Computed values

IrNbW2 (space group Ama2, No. 40) was studied in DFT-PBEsol, where its mean atomic volume equals 15.8 Å3/atom.
AgTeO (space group P1, No. 1) (-1% biaxial strain in the (001) plane) was studied in r²SCAN-L, where its calculated direct gap E_g,dir equals 1.484 eV.
Within vdW-DF3-opt1, As4Se3 (space group R-3m) is found to have a formation energy from the elements of -0.09 eV per atom.
Within DFT-PBEsol, MgMnPt2 (space group Pmmm) is found to have a bulk modulus K of 164 GPa.
CuRuTi4 (space group P4/mmm, No. 123) was studied in DFT-HSE06, where its bulk modulus K equals 151 GPa.
Within LDA (VWN)+SOC, MoTa2V (space group P4/mmm, No. 123) is found to have a N(E) within ~0.2 eV of E_F of 1.194 states/eV per atom and a ⟨v_F⟩ of 4.551 10⁵ m/s.
Within DFT-PBEsol, gamma-silicon nitride (space group Fd-3m, No. 227) (+3% biaxial strain in the (111) plane, other dimensions held) is found to have a calculated direct gap E_g,dir of 2.637 eV. In the lab, unstrained Si3N4 (cubic spinel, Fd-3m) shows a band gap of 4.8 eV (powder, soft X-ray absorption and emission spectroscopy).
Ni2Zr6ON (space group C2/m, No. 12) was studied in DFT-HSE06, where its calculated energy gap equals 0.00 eV.
Within DFT-r2SCAN, Au2SbAsS4 (space group P1, No. 1) (-3% biaxial strain in the (010) plane, other dimensions held) is found to have a ΔE vs. the undeformed cell of 7.994 meV per atom and a mean in-plane stress σ_∥ (positive = tensile) of -1.712 GPa.
Within DFT-r2SCAN, CdPb3S2Se2 (space group Pmm2) (on the lattice of MgPb3S2Se2) is found to have a nearest-neighbor distance averaged over all atoms of 2.901 Å and an average of the 6 shortest interatomic distances from the Cd site of 2.884 Å.
Within HISS, SnIrCoTi (space group I-4m2, No. 119) is found to have a lowest optical-branch frequency at the BZ center (negative for an imaginary mode) of 147.0 cm^-1.
Within PET-MAD-S 1.6 (machine-learned potential), RbAlF4 (space group P4/mmm) is found to have a mean atomic volume of 14.0 Å3/atom. Experimentally, it has a volume of 14.07 Å³/atom (diffraction).
FeNi2Te4 (space group C2/m) (+3% biaxial strain in the (001) plane, other dimensions held) was studied in r²SCAN+rVV10, where its N(E) within ~0.2 eV of E_F equals 0.648 states/eV per atom, its spin polarization near the Fermi level equals -24.67 %, its largest on-site spin moment equals 2.852 μ_B, its ΔE vs. the undeformed cell equals -45.40 meV per atom and its mean in-plane stress σ_∥ (positive = tensile) equals 0.234 GPa.
In3Ga3P4As2 (space group P3m1) was studied in DFT-PBEsol, where its formation energy from the elements equals -0.25 eV per atom.
rock salt tantalum monoxide was studied in MS2, where its N(E) within ~0.2 eV of E_F equals 0.629 states/eV per atom and its ⟨v_F⟩ equals 8.196 10⁵ m/s.
NiCuAg8 (space group Cmmm, No. 65) was studied in DFT-HSE06, where its mean atomic volume equals 16.4 Å3/atom.
Within r²SCAN+D3(BJ), InSbS3 (space group Cmc21, No. 36) (on the lattice of InSbSe3) is found to have a nearest-neighbor distance averaged over all atoms of 2.631 Å and a mean first-shell distance at the S site of 2.780 Å.
Pd3Mg2Sb (space group P-3m1, No. 164) (+2.4% biaxial strain in the (0001) plane, other dimensions held) was studied in DFT-HSE06 (remark: doubtful), where its ΔE vs. the undeformed cell equals 14.32 meV per atom.
ZrAuRh (space group I4mm) was studied in DFT-r2SCAN, where its elastic stiffness coefficient c44 equals 61.14 GPa, its Drude plasma energy ħω_p averaged over directions equals 3.237 eV, its unscreened plasma energy in the basal plane equals 3.457 eV, its ħω_p,c equals 2.746 eV, its mean ρ_0 × λ over crystal directions equals 15.72 10⁻¹⁶ Ω m² and its basal-plane ρλ equals 13.70 10⁻¹⁶ Ω m².
Within PET-OMAD-S (machine-learned potential), SOD-zinc oxide is found to have an isotropic average of the lattice thermal conductivity tensor at 300 K of 14.50 W/mK and a κ_l,avg (300 K, no isotope scattering) of 15.13 W/mK. Measurements on ZnO (P63mc) find a thermal conductivity of 60 W/(m K) (ceramic, 298 K, 0.5% porosity).
InAl2N3 (space group P-3m1) was studied in HSE12, where its calculated energy gap equals 4.24 eV.
SnCu2SiO6 (space group Pmm2, No. 25) (+2.25% shear strain between [100] and [010]) was studied in HISS (remark: not the ground state), where its magnetization M equals 0.20 μ_B/atom.
Within DFT-r2SCAN, ZnCuV4 (space group P4/mmm, No. 123) is found to have a formation energy from the elements of -0.01 eV per atom.
stannite-type copper zinc silicon selenide (on the lattice of Cu2ZnGeSe4) was studied in DFT-PBEsol, where its nearest-neighbor distance averaged over all atoms equals 2.373 Å and its average of the 4 shortest interatomic distances from the Si site equals 2.337 Å.
Within DFT-HSE06, InBiSe2 (space group R3m, No. 160) is found to have a mean atomic volume of 30.2 Å3/atom.
ZnZrMg (space group P4/nmm, No. 129) (+2.4% biaxial strain in the (001) plane) was studied in HSE12s, where its N(E) within ~0.2 eV of E_F equals 0.614 states/eV per atom and its mean in-plane stress σ_∥ (positive = tensile) equals -0.485 GPa.
Within DFT-HSE06, ordered Sc0.75In0.25N (space group Cmmm, No. 65) (+3% biaxial strain in the (001) plane) is found to have a calculated energy gap of 1.73 eV.
Ni2Pt2Cr (space group C2/m, No. 12) was studied in SevenNet-0 (machine-learned potential) (remark: not the ground state), where its shear modulus (VRH average) equals 49.73 GPa, its Hill Young's modulus E_H equals 138.9 GPa, its VRH Poisson's ratio equals 0.396, its isotropic aggregate V_P equals 4.485 km/s, its shear sound speed (polycrystalline) equals 1.861 km/s and its Debye temperature from elastic constants equals 267.0 K.
Ba4PN (space group P2/m, No. 10) was studied in DFT-HSE06, where its N(E) within ~0.2 eV of E_F equals 0.422 states/eV per atom.
Within r²SCAN+SOC, AlTaGe (space group P4/nmm) (on the lattice of MgTaGe) is found to have a N(E) within ~0.2 eV of E_F of 0.462 states/eV per atom.
NiPtCo4 (space group P6/mmm, No. 191) (at 3 GPa) was studied in r²SCAN+rVV10, where its N(E) within ~0.2 eV of E_F equals 0.727 states/eV per atom, its spin polarization near the Fermi level equals -64.45 % and its largest on-site spin moment equals 2.084 μ_B.
Within HISS, TaHfSi (space group Fmmm) (on the lattice of TaNbSi) is found to have a N(E) within ~0.2 eV of E_F of 0.391 states/eV per atom.